Calculated properties

ErFe2RhGe2 (Cmmm) by PBE -> lattice constant a 5.142 Å, lattice constant b 9.557 Å, lattice constant c 3.802 Å
rhombohedral ordered InGa0.5Al0.5O3 (R3, No. 146) by PBEsol -> shear modulus (Hill average) 82.70 GPa, Young's modulus (Hill average) 217.4 GPa, elastic constant C11 340.1 GPa, elastic constant C12 167.6 GPa, elastic constant C13 121.2 GPa
ordered InSe0.5S0.5, nanosheet, biaxially strained in plane by +3% by PBEsol (remark: doubtful) -> ionization potential 6.04 eV
zircon GdVO4, +1% equibiaxial strain in (110) by PET-OMat-S (machine-learned potential) -> volume 14.3 Å³ per atom [experiment: unstrained GdVO4 (I41/amd): volume 13.63 Å³/atom (diffraction)]
Y2ScIn3N6 (C2), +1.6% uniaxial strain along [001] by r2SCAN -> volume 13.3 Å³ per atom
B2 AgMg (Pm-3m, No. 221) by PBE -> density of states within about 0.2 eV of the Fermi level 0.288 states/eV per atom, mean Fermi velocity 12.63 10⁵ m/s, shear modulus (Hill average) 28.72 GPa, Young's modulus (Hill average) 74.97 GPa, elastic constant C11 81.19 GPa, elastic constant C12 55.60 GPa [experiment: C11 83.8 GPa (beta', single crystal, 300 K), C12 56.35 GPa (beta', single crystal, 300 K)]
Fe4Co (R-3m), -3.6% biaxial strain in the (0001) plane by PBEsol (remark: doubtful) -> strain normal to the (0001) plane 1.630 %
rhombohedral Zr2CN (R-3m, No. 166), under uniaxial strain of -2.25% in the [11-20] direction, other dimensions fixed by PBEsol -> calculated band gap 0.00 eV
tetragonal In2Te5 (I4/m, No. 87) by PBEsol -> bulk modulus 20 GPa
orthorhombic ordered HgSnSTe0.5Se0.5 (Pmm2, No. 25) by PBE -> energy of formation -0.19 eV per atom
hexagonal Li3As (P6/mmm, No. 191) by PBEsol -> volume 21.3 Å³ per atom [experiment: Li3As (P63/mmc): volume 16.27 Å³/atom (diffraction)]
rhombohedral ordered In1.5Ga0.5O3 (R32, No. 155), +2.25% equibiaxial strain in (10-10) by PBE+D3(BJ) -> mean electron mass 0.15 electron masses
cubic LiRhPtBi (F-43m, No. 216), 3 GPa by rSCAN (remark: doubtful: the average over energy may be far from the value at the Fermi level itself, and can even change the other way) -> density of states within about 0.2 eV of the Fermi level 0.863 states/eV per atom
BaHg2As2 (I4/mmm) by PBEsol -> lattice constant a 4.541 Å, lattice constant c 12.34 Å, density 8.983 g/cm³, mean distance to the nearest neighbour 2.901 Å, shortest distance from Hg to its first shell of neighbours 2.875 Å, longest distance from Hg to its first shell of neighbours 3.211 Å
Ga6AlP3As4 (R3m), +2% biaxial strain in the (0001) plane by RPBE -> hole mass (harmonic mean over directions) 0.176 m_e
C11b Hf2Cu, +1.6% equibiaxial strain in (001) by LDA+SOC -> density of states within about 0.2 eV of the Fermi level 0.561 states/eV per atom, mean Fermi velocity 3.689 10⁵ m/s